Formula, Space group, System, Theory, Result, experimental value
trigonal CsMgPO4, "P-3, No. 147", -, r²SCAN, mean atomic volume 16.7 Å3/atom, "CsMgPO4 (P21/c): volume = 16.86 Å³/atom (200 K, diffraction)"
rhombohedral Li3Sc3Nb2C4, "R-3m, No. 166", -, GGA-PBEsol, mean atomic volume 15.1 Å3/atom, -
trigonal Lu2O2Te, "P-3m1, No. 164", -, r²SCAN, calculated band gap Eg 0.68 eV, -
monoclinic La3SnSe3, "C2, No. 5", -, r2SCAN+rVV10, energy relative to competing phases 19 meV atom⁻¹, -
rhombohedral In2P2O7, "R-3, No. 148", -, r2SCAN+U, mean atomic volume 18.6 Å3/atom, In2P2O7 (P21/c): volume = 14.54 Å³/atom (diffraction)
rhombohedral Mg4AlSbTe4, "R3m, No. 160", -, HSE, calculated band gap Eg 2.10 eV, -
NaBeSb, P4/nmm, -, HSEsol, calculated band gap Eg 1.06 eV, -
triclinic Sr12(O2)13, "P-1, No. 2", -, G0W0 with the Bethe-Salpeter equation (from r2SCAN), calculated G0W0+BSE optical gap 0.47 eV; lowest direct exciton energy (G0W0+BSE) 0.48 eV; lowest singlet exciton binding energy based on G0W0 quasiparticle energies 1.42 eV, -
rhombohedral BaPbF6, "R-3, No. 148", -, r2SCAN+rVV10, mass density 6.52 g/cm^3; energy relative to competing phases -24 meV atom⁻¹; cohesion energy 4.34 eV per atom, -
FePO4, C222, -, "PBEsol+U, of the electrons alone, at long wavelengths", real part of the refractive index 1.529; birefringence Δn 0.074, "FePO4 (heterosite, Pnma): refractive index = 1.86 (at 589 nm, least principal value, natural mineral, may contain Mn)"
rhombohedral Sc2HfTe3, "R-3, No. 148", -, r²SCAN, total magnetic moment per atom 0.00 Bohr magnetons per atom, -
tetragonal Cs2NbSeBr5, "I4mm, No. 107", -, r2SCAN+rVV10, ΔHf -1.51 eV per atom, -
Cs2AcCl5, Cmcm, no spin, GGA-PBE, ΔHf -2.31 eV per atom, -
PdO2, P42/mnm, "double counting: following, kelvin: 600", "PBEsol+DMFT at 600 K, paramagnetic", "DMFT-calculated electronic gap of the paramagnet 0.7 eV; maximum persistent local moment μ_loc (one Cartesian component, paramagnetic DMFT) 0.0 Bohr magnetons; largest equal-time local moment along one axis in DMFT 1.12 Bohr magnetons", -
monoclinic Lu2NiMnO6, "P2_1/c, No. 14", -, r2SCAN+U, bulk modulus K 201 GPa, -
Sc4Sn3S12, P2/m, -, r²SCAN, mass density 3.53 g/cm^3; energy relative to competing phases 46 meV atom⁻¹; cohesion energy 4.57 eV per atom, -
ilmenite-type NaNbO3, -, -, r2SCAN+rVV10, total magnetic moment per atom 0.00 Bohr magnetons per atom, -
tetragonal Ni2Te, "P4/nmm, No. 129", -, GGA-PBE, mean atomic volume 15.2 Å3/atom, -
orthorhombic MgBeH4, "Cmcm, No. 63", -, HSE, total magnetic moment per atom 0.00 Bohr magnetons per atom, -
monoclinic Be2NbN3, "C2/c, No. 15", -, r²SCAN, mean atomic volume 9.7 Å3/atom, -
rhombohedral Ti3Co7B2, "R-3m, No. 166", -, GGA-PBE, shear modulus 88.8 GPa; E 235 GPa, -
tetragonal Ir3Sn, "I4/mmm, No. 139", -, r²SCAN, mean atomic volume 15.4 Å3/atom, -
triclinic Li4Fe5(PO4)6, "P-1, No. 2", species: O2, r2SCAN+U, reaction energy for O2 evolution 3.89 eV per molecule; first-step weight loss due to O2 release 3.6 %, -
orthorhombic KB2F7, "P2_12_12_1, No. 19", -, r²SCAN, mean atomic volume 13.6 Å3/atom, -
monoclinic VP2O7, "P2_1/c, No. 14", -, PBE+U, mass density 3.40 g/cm^3, -
tetragonal Mn2RhCu, "I4/mmm, No. 139", -, r²SCAN, total magnetic moment per atom 0.00 Bohr magnetons per atom, -
orthorhombic VBr3, "Fddd, No. 70", -, a study of an altermagnet's splitting in HSE06 (with r2SCAN+U+rVV10's k-mesh correction), mean altermagnetic spin-splitting energy calculated with the HSE06 hybrid functional 0.040 eV, -
monoclinic NaAgZr2F11, "C2/m, No. 12", -, r²SCAN, maximum local magnetic moment 0.62 Bohr magnetons; saturation magnetic polarisation Js 0.00 T; energy advantage of parallel spin alignment over the best alternative arrangement -8 meV per magnetic atom, -
C14 Laves phase TaFe2, -, -, r²SCAN, maximum local magnetic moment 2.55 Bohr magnetons; saturation magnetic polarisation Js 1.24 T; absolute DOS spin polarization at EF 36 %; energy advantage of parallel spin alignment over the best alternative arrangement 43 meV per magnetic atom, -
orthorhombic CuCN, "Cmc2_1, No. 36", non-spin-polarized, r²SCAN, ΔHf 0.43 eV per atom, CuCN (phase not stated): formation enthalpy = 96.2 kJ/mol (298 K)
Mn2AsTe, I4/mmm, -, r2SCAN+rVV10, maximum local magnetic moment 3.97 Bohr magnetons; saturation magnetic polarisation Js 0.00 T; energy advantage of parallel spin alignment over the best alternative arrangement -343 meV per magnetic atom, -
tetragonal KRuP, "P4/nmm, No. 129", -, r²SCAN, mean atomic volume 28.1 Å3/atom, -